Simulation summary

PBE+D3 predicts that MgHgZn2S4 (space group P3m1) (-2.4% biaxial strain in the (0001) plane) has a theoretical smallest direct gap of 0.856 eV.
PBE+U gives RuV<sub>3</sub>Sr<sub>4</sub>O<sub>12</sub> (space group Im-3m, cubic) a largest atomic spin magnetic moment of 1.130 Bohr magnetons.
PBEsol predicts that PtLi<sub>2</sub> (space group P6/mmm, hexagonal) (remark: doubtful) has an a of 4.143 Å. Experimentally, it has a = 4.2, c = 2.655 Å (diffraction).
PBEsol predicts that GaAuRe<sub>2</sub> (space group P4/mmm, tetragonal) has a cell volume per atom of 14.9 Å³/atom.
HSE06 predicts that wurtzite boron phosphide (uniaxial strain ε = +1.5% along [11-20]) has a theoretical band-gap energy of 1.63 eV. Measurements on unstrained BP (F-43m) find a band gap of 2.0 eV (300 K).
PBE predicts that ZnCdSe<sub>2</sub> (space group P3m1, trigonal) has a hole effective mass (harmonic mean over directions) of 0.224 m0.
mBJ predicts that ZnMg<sub>7</sub>O<sub>8</sub> (space group P2/m, monoclinic) (sheared by +3.6% between the [100] and [010] axes) has an effective mass of electrons of 0.43 m0.
SevenNet-l3i5 (machine-learned potential) predicts that PbSi3C2Ge2 (space group Cmm2) (-2% uniaxial strain along [001]) (remark: doubtful: it relaxed to a cell whose proportions differ from the given one's by over 8%) has an E(ε) − E(0) of 1.074 meV atom⁻¹ and a stress along the uniaxial loading direction (positive for tension) of -0.977 GPa.
PET-MAD-S 1.6 (machine-learned potential) predicts that Sc2GaAlN4 (space group Imm2) has a cell volume per atom of 10.2 Å³/atom.
Tersoff (force field) gives WZ gallium(III) arsenide (uniaxial strain ε = +1.2% along [0001]) an E(ε) − E(0) of 1.009 meV atom⁻¹ and a stress along the uniaxial loading direction (positive for tension) of 1.198 GPa.
SevenNet-l3i5 (machine-learned potential) predicts that AuCo2Sn (space group P-6m2) has a K<sub>0</sub> of 130 GPa.
PBEsol gives Y2ScGaN4 (space group R-3m) (-1.5% uniaxial strain along [1-100]) (remark: doubtful) an effective mass of electrons of 0.29 m0.